First-principles data

Task: estimate the HSE06 result for F substituting for O in Sr2CuO2Cl (R-3m) (1 in 8) (remark: doubtful).
Answer: computed widest gap near the Fermi level 1.610 eV

Task: estimate the HSE06 result for As substituting for N (site 2 of 2) in Zn3N2 (Ia-3) (1 in 16).
Answer: computed widest gap near the Fermi level 0.637 eV and computed gap between filled and empty levels 0.637 eV
Experimentally, Zn3N2 (anti-bixbyite, Ia-3) has an optical gap of 1.49 eV (direct; sputtered polycrystalline film with about 5 at.% oxygen, Tauc plot).

Q: What does HSE06 give for Pd substituting for vanadium in zircon-type lanthanum orthovanadate (1 in 6) (remark: doubtful)?
A: The computed widest gap near the Fermi level is 2.112 eV.
Experiment gives undoped LaVO4 (monoclinic monazite, P21/c) a band gap of 3.5 eV (powder).

Q: What does HSE06 give for Lu substituting for Nb in fergusonite lanthanum orthoniobate (1 in 4)?
A: The computed widest gap near the Fermi level is 3.296 eV, the computed gap between filled and empty levels is 1.729 eV, the net spin moment of the cell is 2 μB and the largest spin moment on one atom is 0.816 μB.
In the lab, undoped LaNbO4 (monoclinic fergusonite, C2/c) shows a band gap of 4.35 eV (powder, UV-vis diffuse reflectance).

Q: What does vdW-DF give for a neutral vacancy on the O sublattice (site 1 of 4) in Hf₂N₂O₃Ti (Amm2) (48-atom cell)?
A: The computed widest gap near the Fermi level is 1.075 eV and the computed gap between filled and empty levels is 0.794 eV.

Q: What does HSE06 give for a neutral Na vacancy in K3NaCu2As2 (Pm) (32-atom cell)?
A: The computed widest gap near the Fermi level is 1.653 eV and the computed gap between filled and empty levels is 0.000 eV.

Task: estimate the TPSSh result for a neutral vacancy on the Al sublattice in Al₂InN₆Sc₃ (P3̄m1) (48-atom cell) (remark: doubtful: the moment doesn't fit the electron count, so bands are partly filled on this k-mesh).
Answer: computed widest gap near the Fermi level 1.505 eV, computed gap between filled and empty levels 0.000 eV, net spin moment of the cell 2.333 μB and largest spin moment on one atom 0.276 μB

Q: What does r²SCAN give for Sb substituting for Cd (site 1 of 2) in CdHgSSe (Pm) (1 in 8)?
A: The computed widest gap near the Fermi level is 0.334 eV and the computed gap between filled and empty levels is 0.000 eV.

Task: estimate the r²SCAN result for BiO₃Sc (R3̄).
Answer: computed widest gap near the Fermi level 2.702 eV and computed gap between filled and empty levels 2.702 eV

Q: What does HSE06 give for Ba₃O₆Se (R3̄)?
A: The computed widest gap near the Fermi level is 4.636 eV and the computed gap between filled and empty levels is 4.636 eV.

Task: estimate the DD-r2SCANH result for a neutral F vacancy in LuF3 (Pm-3m) (32-atom cell).
Answer: computed widest gap near the Fermi level 7.907 eV, computed gap between filled and empty levels 3.929 eV and net spin moment of the cell 1 μB

Task: estimate the DD-r2SCANH result for Fe substituting for Mg in MgC₂ (magnesium dicarbide) (P4₂/mnm) (1 in 16).
Answer: computed widest gap near the Fermi level 3.542 eV, computed gap between filled and empty levels 3.542 eV, net spin moment of the cell 2 μB and largest spin moment on one atom 1.961 μB

Task: estimate the r²SCAN result for S substituting for Cl (site 2 of 4) in AgCl (silver monochloride) (R3m) (1 in 16) (remark: doubtful: the moment doesn't fit the electron count, so bands are partly filled on this k-mesh).
Answer: computed widest gap near the Fermi level 1.312 eV and computed gap between filled and empty levels 0.000 eV
As measured, undoped AgCl (Fm-3m) has a band gap of 3.2 eV (298 K).

Q: What does r²SCAN give for La2ScFeO6 (P-1) (remark: not the ground state; doubtful)?
A: The computed widest gap near the Fermi level is 1.315 eV.

Q: What does r2SCAN+D3(BJ)-ATM give for Al₇As₃P₂Sb₂ (R3m)?
A: The computed widest gap near the Fermi level is 0.592 eV and the computed gap between filled and empty levels is 0.592 eV.

Q: What does DSH give for F₆Fr₂Ni (Fm3̄m)?
A: The computed widest gap near the Fermi level is 7.581 eV and the computed gap between filled and empty levels is 7.581 eV.

Task: estimate the HSE06 result for Nb substituting for Zn (site 4 of 5) in 15R-zinc monosulfide (20% Nb) (remark: doubtful: the moment doesn't fit the electron count, so bands are partly filled on this k-mesh).
Answer: computed widest gap near the Fermi level 0.977 eV, computed gap between filled and empty levels 0.000 eV, net spin moment of the cell 1.123 μB and largest spin moment on one atom 0.669 μB
As measured, undoped ZnS (phase not stated) has a band gap of 3.66 eV (direct, bulk).

Q: What does mTASK give for Pb substituting for Ga (site 2 of 3) in AlGaO₃ (Cm) (1 in 9)?
A: The computed widest gap near the Fermi level is 2.072 eV and the computed gap between filled and empty levels is 0.530 eV.
Experimentally, AlGaO3 (alloy, R-3c) has a band gap of 6.45 eV (film, XPS energy-loss onset).

Q: What does HSE06 give for Nb substituting for Cd in wurtzite cadmium(II) selenide (P6₃mc) (25% Nb) (remark: doubtful: the moment doesn't fit the electron count, so bands are partly filled on this k-mesh)?
A: The computed widest gap near the Fermi level is 0.765 eV, the computed gap between filled and empty levels is 0.000 eV, the net spin moment of the cell is 2.25 μB and the largest spin moment on one atom is 1.612 μB.
In experiments on undoped CdSe (P63mc), the band gap is 1.7 eV (300 K).

Task: estimate the PBEsol result for Ba substituting for K (site 3 of 3) in K3TaNb2O9 (Pm) (1 in 6).
Answer: computed widest gap near the Fermi level 1.505 eV and computed gap between filled and empty levels 0.000 eV

Q: What does HSE06@PBE give for K₃NaO₈S₂ (P3̄m1)?
A: The computed widest gap near the Fermi level is 7.434 eV and the computed gap between filled and empty levels is 7.434 eV.

Task: estimate the HSE06 result for stillwellite-type strontium borophosphate.
Answer: computed widest gap near the Fermi level 7.428 eV and computed gap between filled and empty levels 7.428 eV

Q: What does r2SCAN+D3(BJ) give for a neutral S interstitial in GaIn₃S₂Se₂ (Cm) (24-atom cell)?
A: The computed widest gap near the Fermi level is 1.544 eV and the computed gap between filled and empty levels is 1.544 eV.

Q: What does r2SCANh give for Ba₂H₆Os (Fm3̄m)?
A: The computed widest gap near the Fermi level is 2.949 eV and the computed gap between filled and empty levels is 2.949 eV.

Task: estimate the N12 result for Sn substituting for Ga in GaAl2BN4 (I-4) (1 in 5) (remark: doubtful: the moment doesn't fit the electron count, so bands are partly filled on this k-mesh).
Answer: computed widest gap near the Fermi level 2.898 eV and computed gap between filled and empty levels 0.000 eV

Q: What does rVV10 give for chalcopyrite zinc germanium diphosphide (I4̄2d)?
A: The computed widest gap near the Fermi level is 1.181 eV and the computed gap between filled and empty levels is 1.181 eV.
In experiments on it, the band gap is 2.2 eV (chalcopyrite, 0 K, direct).

Q: What does PBEsol give for a two-dimensional (2D) nanosheet of Ga₃SSeTe?
A: The computed widest gap near the Fermi level is 1.431 eV and the computed gap between filled and empty levels is 1.431 eV.

Q: What does PBEsol give for Pt substituting for Li in LiNbO₆Sr₃ (R3̄c) (1 in 4) (remark: doubtful)?
A: The computed widest gap near the Fermi level is 1.040 eV.

Q: What does RS-DDH give for a neutral vacancy on the Ba sublattice in BaIn₂O₄ (Fd3̄m) (28-atom cell) (remark: doubtful)?
A: The computed widest gap near the Fermi level is 2.055 eV.
In the lab, undoped BaIn2O4 (monoclinic, P21/c) shows a band gap of 2.8 eV (powder, diffuse reflectance).

Task: estimate the LDA result for Cu substituting for Zn in Cd₂HgTe₄Zn (Amm2) (1 in 4).
Answer: computed widest gap near the Fermi level 0.200 eV and computed gap between filled and empty levels 0.000 eV

Q: What does DD-r2SCANH give for Te substituting for At (site 1 of 2) in At₂FLa (R3m) (1 in 14)?
A: The computed widest gap near the Fermi level is 2.013 eV and the net spin moment of the cell is 1 μB.

Task: estimate the optB86b-vdW result for a neutral Zn-on-Si antisite in N₄SiSnZn₂ (I4̄) (40-atom cell) (remark: doubtful: the moment doesn't fit the electron count, so bands are partly filled on this k-mesh).
Answer: computed widest gap near the Fermi level 1.057 eV and computed gap between filled and empty levels 0.000 eV